Calculated properties

compound  symmetry  case  experiment  functional  result
Cu1 Mo1 Ni1  P3m1  in the unit cell of CoNiCu  -  PBE  DOS near EF (about ±0.2 eV) 0.926 states/eV per atom; average vF 4.515 10⁵ m/s
Ni1 Sb1  F-43m  -  -  LDA  DOS near EF (about ±0.2 eV) 0.776 states/eV per atom; average vF 7.240 10⁵ m/s; E − E(P63/mmc) 553.0 meV per atom
Hf1 Mo1 S4  -  free-standing 2D crystal, ε_biax = +1.5% in plane  -  rev-vdW-DF2  DOS near EF (about ±0.2 eV) 0.552 states/eV per atom; strain energy Es 5.819 meV per atom; mean in-plane stress (σxx + σyy)/2 (negative in compression) 1.944 N/m
As1 Ga2 N1  R3m  -0.75% [1-100] uniaxial strain  -  PBE  DOS near EF (about ±0.2 eV) 0.137 states/eV per atom; strain energy Es 0.372 meV per atom; stress along the uniaxial loading direction (positive for tension) -0.824 GPa
Nb1 O2  -  free-standing 2D crystal  -  PBEsol  DOS near EF (about ±0.2 eV) 0.750 states/eV per atom
Hf1 K1 La1 Nb1 O6  F-43m  -  -  PBE  DOS near EF (about ±0.2 eV) 0.215 states/eV per atom
Al1 Co2 Nb1  P4/mmm  -  Al1 Co2 Nb1 (Fm-3m): ordered moment 0.67 μB (for Co)  LDA  DOS near EF (about ±0.2 eV) 1.086 states/eV per atom; average vF 2.616 10⁵ m/s; maximum spin magnetic moment on a single atom 0.000 μB
Mn1 Nb1 Zr1  Imma  -  -  SCAN  DOS near EF (about ±0.2 eV) 0.810 states/eV per atom; spin polarisation near the Fermi level -9.04 %; maximum spin magnetic moment on a single atom 2.267 μB